We ran HSE06 on Bi2KRbO4 (space group C2, monoclinic) and found that its calculated lowest direct bandgap is 2.91 eV. Experimentally, CuAgS (room-temperature orthorhombic (beta), Cmc21) has a band gap of 0.9 eV (optical diffuse reflectance). When CuAgS (space group Cmcm, orthorhombic) is calculated with r2SCAN, the calculated lowest direct bandgap is 0.44 eV. When Pd2Tl5F13 (space group I4/mmm, tetragonal) is calculated with HSE06, the calculated lowest direct bandgap is 2.50 eV. We ran HSEsol on Hf2ZnSrO6 (space group R3, rhombohedral) and found that its calculated lowest direct bandgap is 5.38 eV, its volumetric mass density is 8.09 g/cm³ and its formation energy ΔEcp relative to the most competing phases is 115 meV per atom. We ran HSE06 on CuB5S4 (space group I-4) and found that its calculated lowest direct bandgap is 3.21 eV. When InCsI2 (space group P4/mmm, tetragonal) is calculated with r2SCAN+rVV10, the calculated lowest direct bandgap is 3.04 eV. When lautite (CuAsS) is calculated with HSE06, the calculated lowest direct bandgap is 0.95 eV. We ran HSE06 on Cr3KO8 (space group C2/m, monoclinic) and found that its calculated lowest direct bandgap is 3.16 eV.